| Compound | Space group | Case | Theory | Result | measured |
|---|---|---|---|---|---|
| BiAlTeO6 | P312 | - | DFT-HSE06 | computed least direct gap 4.01 eV | - |
| kagome Fe3Sn2 (10-11) | - | - | DFT-r2SCAN | work function 4.58 eV | - |
| BaBiO2(NO3) | Cm | - | DFT-r2SCAN | magnetic moment 0.00 μB per atom | - |
| Sc3Se2S2 | C2/m | - | DFT-PBEsol | density 4.16 g/cm³; energy above competing phases 0 meV/atom; states at Fermi level 0.28 per eV per atom | - |
| Ga3SiCN3 | Pm | - | DFT-r2SCAN | density 5.47 g/cm³; energy above competing phases 58 meV/atom; cohesive energy 4.97 eV/atom | - |
| Ba3Nb2O2(PO4)4 | P-1 | - | DFT-r2SCAN | formation energy -2.92 eV per atom | - |
| CoCu3Al4 | P4/mmm | - | DFT-r2SCAN | computed band gap 0.00 eV | - |
| orthorhombic palladium monogermanide | - | - | DFT-r2SCAN | shear modulus 53 GPa; Young's modulus 141 GPa | - |
| Ni3Ti-type HfPd3 | - | - | DFT-r2SCAN | shear modulus 90 GPa; Young's modulus 235 GPa | - |
| CoNi4 | R-3m | - | DFT-r2SCAN | formation energy 0.00 eV per atom | - |
| sodium tantalum oxide | Cmcm | - | r2SCAN+rVV10 | density 7.17 g/cm³; energy above competing phases -54 meV/atom; cohesive energy 6.54 eV/atom | NaTaO3 (Pnma): density = 7.127 g/cm³ (single crystal) |
| KTbSe4 | P4/nbm | - | r2SCAN+rVV10 | density 5.37 g/cm³; energy above competing phases -3 meV/atom | - |
| CaLaCuSi3 | Fmmm | - | DFT-r2SCAN | volume 20.8 Å³ per atom | - |
| BaLa2Ta2N6 (0 0 1) | I4/mmm | - | DFT-r2SCAN | surface energy 0.90 J/m² | - |
| Ti2NbO6 | P-31m | compare: mixture | RPBE | volume in RPBE 11.10 Å³ per atom; formation energy in RPBE -2.634 eV per atom; largest moment on an atom in RPBE 0.24 μB | - |
| Ca2HfO4 | Pbam | neutral oxygen vacancy (V_O) | DFT-r2SCAN | change of the net moment by a vacancy 0.00 μB | - |
| NiAsO3 | P1 | - | r2SCAN+U, with HSE06's ε∞ | highest vibration at Γ, with the longitudinal shift 918 cm⁻¹ | - |
| Ta8W | I4/mmm | - | r2SCAN+rVV10 | computed band gap 0.00 eV | - |
| LiSb2Te4 | R-3m | - | r2SCAN+D4 | magnetic moment 0.00 μB per atom | - |
| RbZn11 | I41/amd | - | DFT-r2SCAN | shear modulus 50 GPa; Young's modulus 122 GPa | - |
| LiAu3Ga3 | R3m | - | DFT-r2SCAN | density 10.98 g/cm³; energy above competing phases 67 meV/atom; cohesive energy 3.18 eV/atom; states at Fermi level 0.31 per eV per atom | - |
| Cu9Ag | C2/m | - | DFT-r2SCAN | volume 12.1 Å³ per atom | - |
| La3Au3Sb4 | I-43d | - | r2SCAN+rVV10 | computed band gap 0.75 eV | band gap = 0.15 eV (polycrystal, optical reflectivity) |
| Zr3TiN4 | R-3m | (01-18) surface | DFT-r2SCAN | work function 2.25 eV | - |